[HSE06] RhOCl [Pmmn]: calculated band gap = 1.73 eV
[HSE06] NbS2Cl2 [C2/m]: calculated band gap = 2.41 eV; vs experiment: band gap 1.89 eV (single crystal, 298 K, indirect, optical absorption)
[HSE06] LaTi2O5F [Pnma]: calculated band gap = 4.46 eV
[r²SCAN+U] MnNiTl2O6 [R3]: calculated band gap = 1.03 eV
[HSE06] TaLuRa2O6 [Fm-3m]: calculated band gap = 5.16 eV
[HSE06] Bi4O7 [P21]: calculated band gap = 1.79 eV; vs experiment: Bi4O7 (P-1): band gap 1.89 eV (optical gap quoted from earlier work)
[r2SCAN] PtMgLiSi [F-43m]: calculated band gap = 0.00 eV
[r2SCAN] NaLiAl2Te4 [I-4]: calculated band gap = 2.92 eV
[HSE06+D3] chalcopyrite InAgSe2: calculated band gap = 1.00 eV; vs experiment: band gap 1.2 eV
[DD-r²SCANH with spin-orbit coupling] Ba2PCl [R-3m]: calculated band gap = 2.33 eV
[HSE06] SnSrAg2Se4 [I222]: calculated band gap = 0.61 eV
[GW (G0W0 from r²SCAN)] ScO2H [Cmc21]: calculated band gap = 7.32 eV
[G0W0 with spin-orbit coupling] KNa2BiF6 [R3]: calculated band gap = 7.81 eV
[HSE06] BeNaF3 [C2/c]: calculated band gap = 9.63 eV
[r²SCAN+rVV10] NbO2 [P21/c]: calculated band gap = 0.39 eV; vs experiment: NbO2 (I41/a): band gap 0.88 eV
[DD-r²SCANH with spin-orbit coupling] γ-InSe [R3m]: calculated band gap = 1.43 eV; vs experiment: band gap 1.25 eV (γ, single crystal, 298 K, PL peak energy, exfoliated multilayer flake about 20 nm thick, photoluminescence)
[HSE06] TiHfBa2N4 [P4mm]: calculated band gap = 2.01 eV
[r²SCAN+rVV10] kawazulite (Bi2Te2Se): calculated band gap = 0.57 eV; vs experiment: band gap 0.3 eV (n-type)
[evGW0] SbSeI [Pnma]: calculated band gap = 2.27 eV; vs experiment: band gap 1.7 eV (powder, diffuse reflectance)
[PBEsol] Ir3LaCaLi [R3m]: calculated band gap = 0.00 eV
[PBEsol] Zr2AcKO6 [Cm]: calculated band gap = 3.63 eV
[r2SCAN] TlHCl2 [I4/mcm]: calculated band gap = 3.32 eV
[HSE06] ZrNBr [Pmmn]: calculated band gap = 2.88 eV
[HSE06] ZrTi2S6 [P-31m]: calculated band gap = 1.06 eV
[r2SCAN] wurtzite CdS: calculated band gap = 1.63 eV; vs experiment: band gap 2.4 eV (bulk)
[HSE06+D3] CuSbS2 [Pnma]: calculated band gap = 1.71 eV; vs experiment: optical gap 1.4 eV (taken as an indirect edge, at an unstated temperature, by diffuse reflectance, on a powder)
[HSE06] AlLi3K2Se4 [C222]: calculated band gap = 3.52 eV
[HSE06] InAg3Se2I2 [P-4m2]: calculated band gap = 1.14 eV
[DD-r²SCANH with spin-orbit coupling] CdZrB2O6 [R-3]: calculated band gap = 7.18 eV
[GW (G0W0 from r²SCAN)] zinc-blende GaP: calculated band gap = 2.42 eV; vs experiment: band gap 2.26 eV (zinc blende, indirect)
[HSE06] Ti6Li2O13 [C2/m]: calculated band gap = 4.69 eV; vs experiment: band gap 3.52 eV (powder)
[r2SCAN] MgCa4 [P63/mmc]: calculated band gap = 0.00 eV